YScO$_3$ (space group Ibca)
functional: hybrid DFT (HSE06)
calculated direct band gap: 5.64 eV

Tm4PdTl (space group F-43m)
functional: DFT (r2SCAN)
V/N: 25.7 Å3/atom

La3Pt4 (space group R-3)
functional: DFT (r2SCAN)
ρ$_{ph}$(300 K) along the most conductive axis: 51.09 μΩ·cm

L12 FePd$_3$
functional: DFT (r2SCAN)
V/N: 14.4 Å3/atom

CdTe, temperature: 300
functional: r²SCAN+rVV10
maximum directional lattice thermal conductivity at room temperature from the Boltzmann transport equation with r2SCAN: 5.58 W/mK
direction-averaged phonon thermal conductivity of the isotopically pure crystal at room temperature from the Boltzmann transport equation with r2SCAN: 5.72 W/mK
fractional four-phonon contribution to the inverse lifetime of heat-carrying phonons at room temperature from Boltzmann transport theory at the r2SCAN level: 35.1 %
phonon MFP at 50% of cumulative κ$_L$ at room temperature from the Boltzmann transport equation with r2SCAN: 158.0 nm
κ$_L$ along a at room temperature (BTE, r2SCAN): 5.58 W/mK
b-axis lattice thermal conductivity at room temperature from the Boltzmann transport equation with r2SCAN: 5.58 W/mK
experiment: thermal conductivity 0.06 W/(cm K) (298 K, approximate value)

Fe$_5$Ga$_2$Si (space group I4/mmm)
functional: DFT (r2SCAN)
mass per unit volume: 7.58 g/cm³
energy above the convex hull of competing phases: 46 meV per atom
cohesive energy: 4.33 eV per atom
DOS at the Fermi level: 0.54 per eV per atom

TiGe$_4$O$_{10}$ (space group P-1)
functional: DFT (r2SCAN)
calculated direct band gap: 2.49 eV

AgPbI$_3$ (space group Cmc2$_1$)
functional: HSE06+D3
E$_{form}$: -0.48 eV per atom

As$_3$Te$_2$S (space group P-3m1)
functional: rVV10
V/N: 26.3 Å3/atom

LiTaO$_2$ (space group P6$_3$/mmc), element: O, hole: whole
functional: r²SCAN, with a whole hole
energy of the first inflection in the oxygen K-edge XANES in the full core-hole (FCH) approximation: 533.1 eV
full-core-hole first-peak position in O 1s XAS: 533.7 eV
absorption cross-section at the first O K-edge peak with a full core hole: 1.453 Mb
O K-edge XANES main peak position with a full core hole: 533.7 eV

AlV$_3$O$_9$ (space group C2/c)
functional: r²SCAN+rVV10 with the gap of HSE06, with independent particles
extinction coefficient k of the film at 193 nm: 1.16
n (film, λ = 193 nm): 1.81

Sr$_2$La$_2$Cr$_3$MoO$_{12}$(2 0 -3) surface (space group C2/m)
functional: DFT (r2SCAN)
specific surface energy: 1.49 J m⁻²

Sr$_2$CaGe$_2$N$_2$ (space group P2$_1$/m)
functional: DFT (r2SCAN)
λ$_{ep}$⟨(ħω)²⟩ with the r²SCAN functional: 213 meV²
logarithmic average phonon frequency ω$_{log}$ in r2SCAN: 21.7 meV

Bi$_{14}$WO$_{24}$ (space group P1)
functional: hybrid DFT (HSE06)
V/N: 17.5 Å3/atom

Cd4TeSe3 (space group P-43m), carriers: electrons
functional: full matrix elements in PBEsol, on HSE06's bands
mobility of electrons from a full-matrix-element calculation: 1100 cm² V⁻¹ s⁻¹

ZnO
functional: r²SCANh
static dielectric constant ε$_0$: 8.4
experiment: static permittivity 8.84 (300 K, for longitudinal acoustic mode)

PbTe2 (space group I4/mcm)
functional: hybrid DFT (HSE06)
calculated band gap: 0.00 eV

Mg3In2Se6 (space group P-3m1)
functional: DFT (r2SCAN)
E$_{form}$: -1.11 eV per atom

AgTe$_3$ (space group Im-3m)
functional: r²SCAN+rVV10
V/N: 28.0 Å3/atom
experiment: AgTe3 (R3m): volume 28.44 Å³/atom (diffraction)

InV$_2$O$_5$ (space group Cmcm)
functional: DFT (r2SCAN)
phonon MFP at 50% of cumulative κ$_L$ at room temperature from the Boltzmann transport equation with r2SCAN: 24.2 nm
fractional four-phonon contribution to the inverse lifetime of heat-carrying phonons at room temperature from Boltzmann transport theory at the r2SCAN level: 9.7 %

NdHBr2 (space group P63/mmc, No. 194)
functional: derived from HSE06, and from the Bethe-Salpeter equation (on r²SCAN's bands, from G0W0's gap), with any spin-orbit correction
first bright exciton energy with spin-orbit correction: 5.08 eV

Ba$_3$Ga$_4$O$_9$ (space group P-1)
functional: hybrid DFT (HSE06)
calculated direct band gap: 4.74 eV

Ag2MgGeSe4 (space group I-4), temperature: 300
functional: DFT (PBEsol)
κ$_L$ along the c axis at room temperature from the phonon BTE with PBEsol: 0.52 W/mK

EuGd$_2$Te$_4$ (space group P2/m)
functional: DFT (r2SCAN)
modulus of rigidity (G): 22 GPa
modulus of elasticity in tension: 54 GPa

Ba$_3$W$_2$O$_9$ (space group R-3c), temperature: 900, bands: hse06, doping: 19
functional: Boltzmann transport at a constant relaxation time (r²SCAN's bands fitted to HSE06's, with spin-orbit coupling)
Seebeck coefficient at 900 K and a hole concentration of 10¹⁹ cm⁻³ in the constant relaxation time approximation: 588 μV/K
transport effective mass at a hole density of 10¹⁹ cm⁻³ and 900 K: 12.4 m0
hole Fermi-surface complexity factor (carrier density 10¹⁹ cm⁻³, T = 900 K): 0.1
peak thermoelectric power factor (PF) for holes at 900 K with a constant relaxation time of 10 fs: 7.2 μW/(cm K²)
p-type PF_max (best axis, 900 K, τ = 10 fs): 9.9 μW/(cm K²)
peak σS² along the most favourable axis relative to σS² along the least favourable axis at equal p-type doping (900 K): 1.7

MgGa$_2$SnN$_4$ (space group I-42m)
functional: DFT (r2SCAN)
ε$_∞$ (r2SCAN): 5.74

NaCaBO3 (space group Pc)
functional: DFT (r2SCAN)
calculated direct band gap: 4.65 eV

Ca$_2$ZrO$_4$ (space group Pbam)
functional: DFT (r2SCAN)
E$_{form}$: -3.50 eV per atom

K$_2$Te$_3$O$_7$ (space group P-1)
functional: r²SCAN with the gap of HSE06, with independent particles
extinction coefficient k of the film at 193 nm: 0.93
n (film, λ = 193 nm): 2.08

HoTe (space group Pm-3m)
functional: r²SCAN+rVV10
remark: 4f moments left out
maximum local magnetic moment: 0.38 Bohr magnetons
magnetic polarization J: 0.16 T
modulus of the electron spin polarization P(E$_F$): 10 %
lowest energy among non-FM spin configurations, referenced to FM: 14 meV per magnetic atom

antiperovskite Nd3PbN (space group Pm-3m)
functional: DFT (r2SCAN)
remark: 4f levels left out
calculated band gap: 0.00 eV

La$_2$MgGeO$_6$ (space group R-3)
functional: r²SCAN+rVV10
maximum directional lattice thermal conductivity at room temperature from the Boltzmann transport equation with r2SCAN: 4.10 W/mK